| formula | symmetry | case | experimental value | method | remark | result |
|---|---|---|---|---|---|---|
| Sr7CrTa4V4O24 | No. 111 | - | - | r2SCAN+U | the magnetic order is undecided | net moment 0.10 μB per atom |
| MgFe5V6O24 | No. 2 | element: O, u: Fe 1.5 | - | r2SCAN+U with 1.5 eV on Fe | - | energy of a vacancy of O in a face 0.31 eV |
| NiPt5 | No. 65 | - | - | r2SCAN | - | volume 14.7 Å³ per atom |
| SmPd2Pb (10-11) | No. 194 | - | - | r2SCAN | - | surface energy 1.13 J/m² |
| Y3AlO6 | No. 36 | - | - | r2SCAN | - | shear modulus 71 GPa; Young's modulus 184 GPa |
| VFe2Co3Pd6 | P4/mmm | - | - | r2SCAN | - | energy of formation -0.13 eV per atom |
| Lu2CdS4 thiospinel | - | - | - | r2SCAN | - | net moment 0.00 μB per atom |
| Cd2Zn3Se3S2 | No. 4 | - | - | r2SCAN | - | shear modulus 24 GPa; Young's modulus 64 GPa |
| CsZr8W44Bi8 | No. 123 | - | - | r2SCAN+rVV10 | - | computed band gap 0.00 eV |
| NiIn3 (201) | No. 8 | non-spin-polarized | - | RPBE | - | surface energy 0.55 J/m² |
| cubic nickel diphosphide | - | - | NiP2 (C2/c): formation enthalpy -129 kJ/mol (powder, thermochemical tables) | LDA | - | energy of formation -0.53 eV per atom |
| Co(H2PO2)Cl·H2O | No. 61 | - | - | r2SCAN+U+rVV10 | - | net moment 0.00 μB per atom |
| Y2MgZrO6 | No. 14 | - | - | HSE06 | - | static permittivity 22.9 |
| Pt3In2 | No. 51 | - | - | r2SCAN | - | energy of formation -0.54 eV per atom |
| BiTaO5 | No. 2 | - | - | r2SCAN | - | density 8.79 g/cm³; energy above competing phases 175 meV/atom; cohesive energy 5.40 eV/atom |
| MgZnSnO4 | No. 91 | - | - | HSE06 | - | computed least direct gap 4.18 eV |
| Hf12Co15Al32 | P4/mmm | - | - | r2SCAN | - | energy of formation -0.54 eV per atom |
| KFeSi3O8 | P3 | - | - | r2SCAN+U | - | bulk modulus 47 GPa |
| EuSn22WO48 | No. 35 | - | - | r2SCAN | - | shear modulus 91 GPa; Young's modulus 236 GPa |
| LiGaSi2N4 | No. 82 | - | - | HSE06 | - | volume 9.8 Å³ per atom |
| Ba4C26F5 | P-6 | - | - | r2SCAN | - | computed band gap 0.00 eV |
| SbP8 | No. 12 | - | - | r2SCAN+rVV10 | - | volume 21.5 Å³ per atom |
| OsAs2Se | No. 1 | temperature: 300, doping: 20 | - | r2SCAN | - | complexity factor with 10²⁰ electrons per cm³ at 300 K 0.8; ratio of the best axis's peak power factor with electrons at 300 K to the worst axis's at that doping 3.4; complexity factor with 10²⁰ holes per cm³ at 300 K 1.3; ratio of the best axis's peak power factor with holes at 300 K to the worst axis's at that doping 1.6 |
| SrCaSn2O6 | No. 26 | - | - | a hybrid's calculation of manganese's light (HSE06 ΔSCF on r2SCAN+U's structure, scaled to measurement) | - | energy of Mn²⁺'s emission 2.05 eV |
| Ba2Mg2Pd3Ag12 (11-23) | No. 166 | - | - | r2SCAN | - | surface energy 0.89 J/m² |
| CsTi6Sb8 | P6/mmm | - | - | r2SCAN+rVV10 | - | net moment 0.00 μB per atom |
| GaSbO4 (gallium antimonate) | No. 30 | - | - | r2SCAN+rVV10 | - | volume 10.5 Å³ per atom |
| LiAlN | P-3m1 | - | - | r2SCAN | - | shear modulus 82 GPa; Young's modulus 197 GPa |
| TiWN3 (001) | No. 63 | - | - | r2SCAN | - | work function 4.32 eV |
| ternary skutterudite Rh2Ge3Se3 | R-3 | (10-11) surface | - | r2SCAN+rVV10 | may be polar | surface energy 1.07 J/m² |
| NbTeCl | No. 12 | - | - | r2SCAN+D4 | - | energy of formation -1.06 eV per atom |
| CoNi8Ga3 | No. 12 | - | - | r2SCAN | - | largest atomic moment 1.81 μB; magnetisation 0.35 T; size of the spin polarisation at Fermi level 66 %; lead of parallel spins over the best other order 90 meV per magnetic atom |